Bi₃SbSe₆ (space group P2₁/m), (010) face, slab thickness = 8.2 Å
functional: HSE06
calculated band gap: 1.95 eV

SrCuZnGe₂ (space group P4/nmm), (100) face, slab thickness = 8.6 Å
functional: HSE03
calculated band gap: 0.00 eV

CdAlSbS (space group R3m), (112̄0) face, slab thickness = 8.5 Å
functional: PBEsol+D3(BJ)
calculated band gap: 1.36 eV

Sc2Se (space group I4/mmm)
functional: HSE06
calculated band gap: 0.00 eV

Ni₄AgAl₅ (space group P4/mmm)
functional: r²SCAN+rVV10
calculated band gap: 0.00 eV

Nb₃C₂ (space group R3̄c), (0001) face, slab thickness = 10.0 Å
functional: HSE06
calculated band gap: 0.00 eV

Ca5MnP4 (space group Cm), (010) surface, 4.0 Å film
functional: HSE06
remark: not the ground state
calculated band gap: 1.56 eV

Ga8Al2N4As5P (space group Pm)
functional: HSE06
calculated band gap: 0.00 eV

SrMg₄Ge₃ (space group P4/mmm)
functional: WC
calculated band gap: 0.00 eV

Sc3Ga (space group P63/mmc)
functional: HSE06
calculated band gap: 0.00 eV

thallium chloroplatinate (space group Fm3̄m), (111) face, slab thickness = 22.4 Å
functional: PBEsol
calculated band gap: 1.49 eV

Sr2SbBr (space group I41/amd)
functional: GLLB-SC
calculated band gap: 2.50 eV

Pt₂Pd₃Cu (space group P4/mmm)
functional: HSE06
calculated band gap: 0.00 eV

Cu3Au-type Pt₃Sn, (111) face, slab thickness = 4.6 Å
functional: HSE06
calculated band gap: 0.00 eV

Sr₃PdSn₃Bi₂, thin film exposing the (101̄0) face, ~14 Å thick, indexed on the ordered crystal's axes, outermost Sr replaced by Ba
functional: WC
calculated band gap: 0.00 eV

Fe₂Co₃Ga (space group P3̄m1), (101̄0) face, slab thickness = 6.9 Å
functional: HSE06
calculated band gap: 0.00 eV

Li₂CuSn₂ (space group I4₁/amd), (101) face, slab thickness = 8.6 Å
functional: r²SCAN+SOC
calculated band gap: 0.00 eV

Hf3TiS2Se6 (space group C2/m)
functional: HSE06+D3
calculated band gap: 0.87 eV

zirconium(IV) selenide (space group R3̄m), atomically thin sheet, thickness of 3 layers
functional: rVV10
calculated band gap: 0.32 eV
measured: ZrSe2 (P-3m1): band gap = 1.1 eV (film, doped, 1 layer, 300 K, ARPES)

Ti₃Bi (space group I4/mcm)
functional: HSE06
calculated band gap: 0.00 eV
measured: Ti3Bi (phase not stated): band gap = 0 eV (a metal, no gap)

Mg6Hg4SeSTe8 (space group Pm)
functional: r2SCAN
calculated band gap: 0.77 eV

Ac₂S₂Te (space group P3̄m1), (101̄1) face, slab thickness = 11.1 Å
functional: HSE06
calculated band gap: 1.66 eV

HgIn2PbI3Cl (space group Cm)
functional: HSE06
calculated band gap: 1.47 eV

ZnCdSiF₈ (space group Cm)
functional: DD-r²SCANH
calculated band gap: 9.36 eV

Sn₂Ge₂S₃Se₅ (space group Pm)
functional: rVV10
calculated band gap: 0.00 eV

BaRuP (space group P4/nmm), (100) face, slab thickness = 8.1 Å
functional: r²SCAN+rVV10
calculated band gap: 0.00 eV

Ta₃Mo (space group Fm3̄m), (110) face, slab thickness = 6.9 Å
functional: HSE06
calculated band gap: 0.00 eV

Ca₂AuGa (space group P4/mmm)
functional: HSE06
calculated band gap: 0.00 eV

ZrW₂MoSe₅S₃ (space group Pm)
functional: GAM
calculated band gap: 0.00 eV

Hf₃SnSe₈ (space group P2/m), atomically thin sheet, 1 ML
functional: HISS
calculated band gap: 0.92 eV

TiRhCu2 (space group I4/mmm), (100) surface, 3.6 Å film
functional: r2SCAN
calculated band gap: 0.00 eV

BeCd₂ZnS₄ (space group R3m), (112̄0) face, slab thickness = 3.8 Å
functional: vdW-DF2
calculated band gap: 2.41 eV